Simulation summary

With PBEsol, we obtain for alpha-beryllium sulfate (+1.2% biaxial strain in the (001) plane) a shear modulus (Hill average) of 32.32 GPa, a Young's modulus (Hill average) of 71.72 GPa, an elastic constant C11 of 80.24 GPa, an elastic constant C12 of -22.73 GPa and an elastic constant C13 of 23.60 GPa.
With LDA, we obtain for AlBPSb [P3m1] a mean electron mass of 0.26 electron masses.
Calculations on titanium (Ti) [Fm-3m, #225] (-0.8% biaxial strain in the (111) plane) with PBE yield a computed band gap of 0.0 eV. Experimentally, unstrained Ti (hexagonal) has a band gap of 0 eV (a metal, no gap).
Calculations on Ba1 Mg2 Sb2 [P-3m1, #164] with PBEsol yield a volume of 32 Å³ per atom. Experimentally, it has a volume of 31.92 Å³/atom (diffraction).
With PBE, we obtain for TiP [P63/mmc] a density of states within about 0.2 eV of the Fermi level of 0.384 states/eV per atom.
Calculations on Li8 S1 Se3 [Pm-3m, #221] with PBEsol yield a volume of 17 Å³ per atom.
With HSE06, we obtain for Pt1 Sn1 Ti1 [F-43m, #216] (on the lattice of TiPtGe) a computed band gap of 1.7 eV.
Calculations on CaF2-type PtGa₂ with PET-OMAD-S (machine-learned potential) (remark: without LO-TO splitting) yield a top optical phonon of 171 cm⁻¹.
Calculations on zinc-blende ZnSe [F-43m] (+1% biaxial strain in the (111) plane) with HSEsol yield a computed smallest direct gap of 2.251 eV. Experiment gives unstrained ZnSe (F-43m) a band gap of 2.67 eV (300 K, direct).
Calculations on wurtzite gallium nitride with PBE0@PBE yield a computed band gap of 3.9 eV. In experiments on it, the band gap is 3.4 eV (hexagonal).
Calculations on antifluorite Na2S [Fm-3m] with PBE yield a Poisson's ratio (Hill average) of 0.236, a longitudinal speed of sound in a polycrystal of 5.339 km/s, a transverse speed of sound in a polycrystal of 3.138 km/s and an elastic Debye temperature of 360.5 K.
Calculations on magnesium sulfide (MgS) [F-43m, #216] with optB88-vdW yield a volume of 23 Å³ per atom. When MgS (Fm-3m) is measured, the volume is 17.61 Å³/atom (diffraction).
Calculations on Be1 Hg1 S2 [R3m, #160] (+3.6% uniaxial strain along [0001]) with PBEsol yield an elastic constant C13 of 42.61 GPa, an elastic constant C33 of 169.1 GPa, an elastic constant C44 of 29.39 GPa, an energy relative to the unstrained cell of 10.15 meV/atom, a uniaxial stress, positive in tension of 4.874 GPa and a Poisson's ratio (Hill average) of 0.297.
With HSE06, we obtain for c-boron phosphide a computed smallest direct gap of 4.389 eV. Experimentally, BP (F-43m) has a smallest direct gap of 4.25 eV (film, photo- and electroreflectance).
With MACE-MPA-0 (machine-learned potential), we obtain for Sc3AlN4 [I4/mmm] a volume of 11 Å³ per atom.
With r²SCAN, we obtain for CaF2-type platinum dialuminide (at 4.5 GPa) a volume of 17 Å³ per atom. In experiments on PtAl2 (Fm-3m) at ambient pressure, the volume is 17.20 Å³/atom (diffraction).